Calculated properties

## Rb₂NaNF₆ (No. 225)
r2SCAN results
volume: 14 Å³/atom

## C4H21NO6 (P21/m)
r²SCAN+D3(BJ) results
remark: doubtful: two programs disagree under rVV10
volume: 8 Å³/atom
experiment: volume = 8.44 Å³/atom (190 K, diffraction)

## ZrW₂S₄Se₂ (No. 164)
r²SCAN+rVV10 results
volume: 20 Å³/atom

## Ga₂NP (No. 31)
r2SCAN results
volume: 15 Å³/atom

## C6Cl8O4 (P-1)
r²SCAN+rVV10 results
volume: 18 Å³/atom

## S (sulfur) (No. 14)
PET-OMat-S+D3(BJ) (machine-learned potential) results
volume: 23 Å³/atom
experiment: volume = 24.41 Å³/atom (diffraction)

## Sn₃PtS₆Se₂ (No. 12)
rev-vdW-DF2 results
volume: 23 Å³/atom

## Sc6AlN7 (I4/mmm), at 4.5 GPa
r2SCAN results
volume: 11 Å³/atom

## W₂Ir₃Co₃ (No. 187), biaxial ε∥ = +1.5%, (112̄0) plane
PBEsol results
volume: 13 Å³/atom

## B2 iron monoaluminide, biaxial ε∥ = +1.6%, (111) plane
rev-vdW-DF2 results
volume: 12 Å³/atom
experiment: unstrained FeAl (Pm-3m): volume = 12.32 Å³/atom (diffraction)

## TiNbMn2 (P4/mmm)
SevenNet-0 (machine-learned potential) results
volume: 14 Å³/atom

## HfCdMg₂ (No. 123)
HSE06 results
volume: 21 Å³/atom

## In₃Ga₅N₅As₃ (No. 25)
MACE-MPA-0 (machine-learned potential) results
remark: doubtful: it relaxed to a cell whose proportions differ from the given one's by over 8%
volume: 17 Å³/atom

## WO₂ (tungsten dioxide) (No. 60)
vdW-DF results
volume: 11 Å³/atom
experiment: WO2 (P21/c): volume = 11.09 Å³/atom (diffraction)

## TiSe2 (R-3m), +2.4% biaxial strain in the (0001) plane
r²SCAN+D3(BJ) results
volume: 23 Å³/atom
experiment: unstrained TiSe2 (P-3m1): volume = 21.60 Å³/atom (diffraction)

## Ga₂O₃ (gallium(III) oxide) (No. 62)
HSE06 results
remark: doubtful: a label or description may not fit the structure that was computed
volume: 12 Å³/atom
experiment: Ga2O3 (C2/m): volume = 10.44 Å³/atom (273 K, diffraction)